{"compound": "Ag₂ZnSiS₄", "space_group": "Pc", "system": "+0.5% strain applied along the [001] axis", "method": "HSE06", "computed electronic band gap [eV]": 3.0, "experiment": "unstrained Ag2ZnSiS4 (monoclinic, Pc): band gap 3.28 eV (direct)"}
{"compound": "C₂N₂Se", "space_group": "Cmce", "system": "under 6 GPa", "method": "SCAN+rVV10", "volume per atom [Å^3/atom]": 15, "experiment": "C2N2Se (Pbca) at ambient pressure: volume 18.94 Å³/atom (200 K, diffraction)"}
{"compound": "Al₃NAs₂", "space_group": "Imm2", "method": "WC", "volume per atom [Å^3/atom]": 18}
{"compound": "Co₂PtMn", "space_group": "Pmmm", "method": "PET-OMat-S (machine-learned potential)", "remark": "not the ground state", "modulus of rigidity (Hill average) [GPa]": 128.8, "Young's modulus E in the Hill approximation [GPa]": 292.6, "polycrystalline Poisson's ratio ν (Hill average)": 0.136, "polycrystalline P-wave velocity [km/s]": 4.891, "speed of sound (shear waves, polycrystal) [km/s]": 3.174, "Debye temperature from elastic constants [K]": 453.4}